crystal	space group	case	experiment	functional	remark	result
Li3YBi2(10-10) surface	P-3m1	film thickness 4.0 Å	-	PBEsol	doubtful: it includes the strain energy of another functional's geometry	γ_surf 0.9 J m-2
diarsenic tritelluride	C2/m	freestanding sheet, 1L	-	PBEsol+D3	-	directionally averaged hole effective mass (harmonic mean) 0.290 m_0
manganese aluminum	Pm-3m	Cu substituting for Al (Cu_{Al}), site fraction 1/16	-	PBEsol	-	lattice constant a 2.913 Å; average bond length at the dopant site (8 nearest neighbors) 2.511 Å; per-atom volume change ΔV/V0 -0.048 %
Ba2ZrSnO6	P4/mmm	P substituting for O (P_{O}) (next to 2 Zr), site fraction 1/24	-	LDA	-	total spin magnetic moment of the cell 1 μB; maximum local spin moment 0.493 μB
ZnAl	R-3m	neutral antisite Zn on the Al sublattice (Zn_{Al}), 50-atom supercell, Zn-rich conditions	-	LDA	-	energy of formation 0.1 eV
spinel zinc iron oxide	Fd-3m	-	volume = 10.74 Å³/atom (diffraction)	PBEsol	not the ground state	cell volume per atom 10 Å³ per atom
HfSiC2	P3m1	-	-	PBE	-	electron effective mass 0.78 m_0
Ni2TlS2(101) surface	I4/mmm	film thickness 10.7 Å	-	PBEsol	-	E_vac − EF 4.9 eV
Al4P3Sb	P1	Si substituting for P (site 2 of 3), 1 in 12	-	PBE0	-	calculated width of the largest electronic gap close to EF 1.125 eV; calculated highest occupied to lowest unoccupied eigenvalue gap 0.000 eV
tantalum(III) nitride	P-62m	neutral Ta monovacancy (V_{Ta}) (3-fold site), 36-atom supercell, Ta-rich conditions	-	PBEsol	doubtful: it includes the strain energy of another functional's geometry	energy of formation 4.8 eV
Ga2AsI	Cm	sheet, 2 layers	-	rVV10	-	energy of cleavage 0.3 J m-2
LaNi2P2(100) surface	I4/mmm	film thickness 4.0 Å	-	r²SCAN+rVV10	-	E_vac − EF 3.5 eV